DFT results

crystal  symmetry  system  measured  theory  remark  result
wurtzite MgO  -  -  MgO (Fm-3m): volume = 9.28 Å³/atom (77 K, diffraction)  PBEsol  -  volume 11.9 Å³/atom
ThCr2Si2-type BaRh$_{2}$As$_{2}$  I4/mmm  uniaxially strained by +2% along [100]  -  PBEsol  -  volume 21.0 Å³/atom
AlB$_{3}$P$_{4}$  P$\bar{6}$m2  -  -  PBE+D3(BJ)  -  volume 17.7 Å³/atom
Co$_{3}$PdSi$_{4}$  R3  -  -  PET-OMat-S (machine-learned potential)  -  formation energy -0.50 eV/atom
VSnS$_{4}$  P$\bar{3}$m1  -  -  vdW-DF  -  formation energy -0.79 eV/atom
MnCl$_{2}$  R$\bar{3}$m  same cell size and shape as CoCl$_{2}$  unstrained MnCl2 (R-3m): highest zone-centre phonon = 234.5 cm⁻¹ (298 K, A1g mode, Raman)  rVV10  without LO-TO splitting  highest zone-center phonon frequency 265 cm-1
Fe  Im$\bar{3}$m  -0.8% isotropic strain within the (001) plane  unstrained Fe (bcc, Im-3m): saturation moment per atom = 2.2 μB (0 K)  WC  -  net magnetic moment 2.01 μB/atom
Pb$_{2}$ZrSiO$_{6}$  Amm2  -  -  r2SCAN+rVV10  -  hole mass (harmonic mean over directions) 0.495 m_e
ordered Si$_{0.25}$Ge$_{0.75}$  P3m1  +0.75% isotropic strain within the (0001) plane  -  LDA  -  strain normal to the (0001) plane -0.249 %
PtCu6  R-3m  -  -  MEAM (force field)  -  volume 12.5 Å³/atom
ordered ZrGe$_{0.5}$Si$_{0.5}$O$_{4}$  P3  uniaxial [11$\bar{2}$0] strain of +1.5%, laterally clamped  -  rigid-ion Morse (force field)  -  energy relative to the unstrained cell 1.564 meV/atom; uniaxial stress, positive in tension 1.538 GPa
Th2S3-type Ti$_{2}$O$_{3}$  Pnma  +1% isotropic strain within the (001) plane  -  GFN1-xTB (tight binding)  -  energy relative to the unstrained cell 1.823 meV/atom; mean in-plane stress, positive in tension 3.088 GPa